First-principles data

r2SCAN+U run on triclinic MoNdBa2O6 (space group P-1, no. 2) finished: volume = 15.7 Å³/atom; vs experiment: volume 15.36 Å³/atom (diffraction)